DFT results

We ran PBEsol on a (100)-oriented surface of ordered PdGe<sub>0.5</sub>Si<sub>0.5</sub> (Pmn2<sub>1</sub>, orthorhombic) (t<sub>film</sub> = 7.0 Å) and found that its γ<sub>surf</sub> is 1.47 J/m².
We ran PBEsol on FeCoNi (P3m1, trigonal) and found that its bulk modulus B<sub>0</sub> is 205 GPa. As measured, FeCoNi (alloy, Fm-3m) has a bulk modulus of 177 GPa (from single-crystal sound velocities).
When Sc2GaAlO6 (R3) is calculated with PBE, the energy relative to the composition-weighted average of Sc<sub>3</sub>AlO<sub>6</sub> and Ga<sub>3</sub>AlO<sub>6</sub> in their R3 forms is 9.482 meV per atom.
We ran r²SCAN on a (10-10)-oriented surface of wurtzite gallium nitride (P6<sub>3</sub>mc, hexagonal) (t<sub>film</sub> = 8.3 Å) and found that its electron affinity is 3.87 eV. In the lab, it shows an electron affinity of 4.06 eV ((10-10) face, scanning tunnelling spectroscopy in vacuum).